DFT results

- B1 zirconium nitride: WC DOS within ~0.2 eV of EF 0.329 states/eV per atom, average Fermi velocity 10.29 10⁵ m/s, G_Hill 156.3 GPa, Hill-averaged Young's modulus 391.4 GPa, stiffness matrix element C11 576.1 GPa, stiffness matrix element C12 106.5 GPa; vs observed: shear modulus 160 GPa, Young's modulus 510 GPa (fcc), C11 471 GPa (295 K, neutron scattering), C12 88 GPa (295 K, neutron scattering)
- alpha-cristobalite silica (P41212): DFT-PBE (remark: doubtful: it includes the strain energy of another functional's geometry) energy relative to the I-4m2 phase -26.15 meV atom⁻¹
- Nb4AsP3 (Pmm2), -1.5% uniaxial strain along [010]: DFT-PBEsol longest P–X distance (X = first-shell neighbor) 2.530 Å, strain averaged over the two transverse directions 0.522 %
- InSbNi2O6 (R3), under biaxial strain of -1% in the (0001) plane: MACE-MPA-0 (machine-learned potential) average volume per atom 11 Å^3/atom
- Au3In2Sn (C2/m): DFT-PBEsol cell length a 8.227 Å, b-axis length 5.350 Å, calculated density 12.45 g/cc, mean distance to the closest neighbouring atom 2.734 Å, β (conventional cell) 112.4 °
- KGdSeTe (R3m), under biaxial strain of +0.75% in the (0001) plane: DFT-PBE perpendicular strain ε⊥ along the (0001) normal -0.543 %
- D022 VNi3 (I4/mmm): DFT (LDA) DOS within ~0.2 eV of EF 0.667 states/eV per atom, average Fermi velocity 2.737 10⁵ m/s
- Hf4S7Se (P3m1): GW (G0W0@PBE) calculated minimum vertical band gap 1.648 eV
- MgZn5O6 (R3): DFT-PBEsol electron band mass 0.18 m0
- silicon carbide (P-6m2): r²SCAN+D3(BJ) DOS within ~0.2 eV of EF 0.259 states/eV per atom, average Fermi velocity 11.51 10⁵ m/s
- LiCoF4 (P21/c), uniaxial strain ε = +2% along [010]: revPBE magnetic moment 0.0 μB per atom
- wurtzite BAs (P63mc), +1.2% biaxial strain in the (0001) plane: GFN1-xTB (tight binding) ΔE vs. the undeformed cell 4.715 meV atom⁻¹, avg. in-plane stress (+ = tension) 4.689 GPa